Task: estimate the MACE-MPA-0 (machine-learned potential) result for Zr7C3N4 (C2/m, No. 12) (-1.6% biaxial strain in the (001) plane).
Answer: strain energy 11.23 meV atom⁻¹ and average in-plane stress (tensile positive) -9.093 GPa

Q: What does DFT-PBE give for Si3CGe2 (P3m1, No. 156)?
A: The density of states within about 0.2 eV of the Fermi energy is 0.116 states/eV per atom, the shear modulus (VRH average) is 55.56 GPa, the Hill Young's modulus EH is 137.6 GPa, the second-order elastic constant C11 is 145.6 GPa, the second-order elastic constant C12 is 54.82 GPa and the second-order elastic constant C13 is 41.14 GPa.

Q: What does DFT-PBEsol give for Ti3Al5 (Pmmm, No. 47) (+3% biaxial strain in the (010) plane)?
A: The volume is 16.2 Å³ per atom.

Q: What does DFT-r2SCAN give for Cu2TlSe2 (I4/mmm) (+1.5% uniaxial strain along [100])?
A: The density of states within about 0.2 eV of the Fermi energy is 0.482 states/eV per atom, the strain energy is 0.882 meV atom⁻¹ and the stress along the uniaxial loading direction (positive for tension) is 0.928 GPa.

Q: What does DFT-PBE give for CrNi3Tl2Se4 (P-4m2, No. 115) (+1% uniaxial strain along [001], other dimensions held)?
A: The density of states within about 0.2 eV of the Fermi energy is 0.931 states/eV per atom, the spin polarization near the Fermi level is 41.29 % and the max. atomic spin moment ms is 2.793 Bohr magnetons.

Q: What does DFT (LDA) give for GaAlN2 (P-6m2, No. 187) (remark: without LO-TO splitting)?
A: The top zone-centre optical mode is 689 cm^-1.

Task: estimate the PW91 result for iron palladium (Pm-3m, No. 221) (remark: not the ground state).
Answer: density of states within about 0.2 eV of the Fermi energy 1.363 states/eV per atom, average band velocity magnitude at EF 2.936 10⁵ m/s, spin polarization near the Fermi level -83.17 % and max. atomic spin moment ms 3.029 Bohr magnetons
Measurements on FePd (CuAu (L1_0) type, ordered, P4/mmm) find an ordered moment of 2.9 μB (for Fe, extrapolated to 0 K, neutron diffraction and magnetization).

Task: estimate the DFT (LDA) result for CrVO3 (R3c, No. 161) (+3% shear strain between [1-100] and [11-20]).
Answer: density of states within about 0.2 eV of the Fermi energy 0.507 states/eV per atom, spin polarization near the Fermi level -99.99 % and max. atomic spin moment ms 2.248 Bohr magnetons

Q: What does MACE-MPA-0 (machine-learned potential) give for Nb2MoN3 (P-6m2, No. 187) (+3% uniaxial strain along [1-100])?
A: The volume is 10.8 Å³ per atom.

Q: What does PET-OMat-S (machine-learned potential) give for Ge2Si3C5 (P3m1, No. 156) (-1.5% biaxial strain in the (0001) plane)?
A: The strain energy is 8.125 meV atom⁻¹ and the average in-plane stress (tensile positive) is -8.135 GPa.

Q: What does r2SCAN+D3(BJ) give for In4SeS3 (P-3m1) (-1% biaxial strain in the (0001) plane)?
A: The volume is 26.9 Å³ per atom.

Task: estimate the DFT-HSE06 result for a free-standing 2D crystal of WMoS4.
Answer: ionisation energy 6.22 eV

Task: estimate the DFT-PBEsol result for cadmium telluride.
Answer: volume 34.2 Å³ per atom
When it is measured, the volume is 34.01 Å³/atom (diffraction).

Q: What does PW91 give for Ga2AlN3 (P3m1) (P3m1 order with 33% unlike pairs) (remark: doubtful: it includes the strain energy of another functional's geometry)?
A: The ΔEf is -0.82 eV/atom.

Q: What does DFT-PBE give for PtNiAl3 (P3m1, No. 156) (+3% biaxial strain in the (0001) plane, other dimensions held)?
A: The average distance from each atom to its closest neighbor is 2.516 angstrom, the shortest Pt nearest-neighbour distance is 2.524 angstrom and the distance from platinum to the furthest atom in its first coordination sphere is 2.913 angstrom.

Q: What does DFT-r2SCAN give for NbN (P63mc)?
A: The ΔEf is -0.90 eV/atom.
In experiments on NbN (phase not stated), the formation enthalpy is -236.4 kJ/mol (298.15 K).

Task: estimate the DFT-PBE result for SiGe3S8 (C2).
Answer: ΔEf -0.34 eV/atom

Q: What does DFT-PBE give for C3Si5 (P3m1, No. 156)?
A: The density ρ is 3.111 g cm⁻³, the average distance from each atom to its closest neighbor is 1.897 angstrom, the lattice constant a is 2.758 angstrom, the cell parameter along the c axis is 14.30 angstrom and the average nearest-neighbor distance at the 4-coordinate C site is 1.761 angstrom.

Task: estimate the optB88-vdW result for trimanganese tetraoxide (Fdd2, No. 43) (-0.8% uniaxial strain along [001]).
Answer: max. atomic spin moment ms 4.163 Bohr magnetons
As measured, unstrained Mn3O4 (hausmannite, I41/amd) has an ordered moment of 3.25 μB (for Mn, 4.7 K, octahedral B' site).

Q: What does PET-OMAD-S (machine-learned potential) give for HgMg2SeTe2 (I-4m2)?
A: The bulk modulus is 39 GPa.

Task: estimate the PBE+D3(BJ) result for Ga2B4N3P3 (Amm2, No. 38).
Answer: calculated minimum direct band gap 1.191 eV

Q: What does DFT (LDA) give for InBNP (P3m1, No. 156)?
A: The volume is 13.1 Å³ per atom.

Q: What does RPBE+D3 give for LiAgB2 (P-6m2, No. 187) (at 6 GPa)?
A: The density of states within about 0.2 eV of the Fermi energy is 0.147 states/eV per atom.

Task: estimate the DFT-PBEsol result for B2CS (R3m, No. 160).
Answer: static dielectric constant 10.3